Computed values

| Crystal | Space group | System | experimental value | Functional | Remark | Magnetic moment [μB per atom] |
|---|---|---|---|---|---|---|
| Ir4 Mn1 V3 | Cmmm | - | - | PBEsol | - | 0.08 |
| MnFe3Co3 | Fmm2 | -1.2% uniaxial strain along [010] | - | HSE06 | - | 2.59 |
| Fe2 Mg4 Rh8 Ta1 Zr1 | I4/mmm | - | - | OFR2 | - | 0.55 |
| magnetite (Fe3O4) | Fd-3m | +2% uniaxial strain along [110] | unstrained Fe3O4 (Fd-3m): saturation moment per atom = 0.586 μB (approximate) | MS-PBEl | - | 0.57 |
| Fe13 Ni1 | Amm2 | biaxial ε∥ = -0.75%, (100) plane | - | PBEsol | doubtful | 0.11 |
| Ni2 Rh7 | P-31m | - | - | LDA | - | 0.00 |
| double perovskite Pb2FeMoO6 | - | at the lattice parameters of Ba2FeMoO6 | - | mBEEF | - | 0.40 |
| Gd1 Sn3 | P4/mmm | - | - | LDA | - | 0.00 |
| MnFeCo3Ni3 | Cccm | -1% biaxial strain in the (001) plane | - | r2SCAN | - | 1.74 |
| Ga1 Hf3 Mn1 Sb2 Zr2 | Amm2 | (100)-layered antiferromagnetic order | - | HSE03 | - | 0.00 |
| L10 CoPt | P4/mmm | [100], [001] shear strain component = +3.38% | unstrained CoPt (P4/mmm): net moment = 1.2 μB/atom | WC | - | 1.14 |
| Fe3 Mn2 Pt3 | R3m | - | - | PBEsol | - | 0.00 |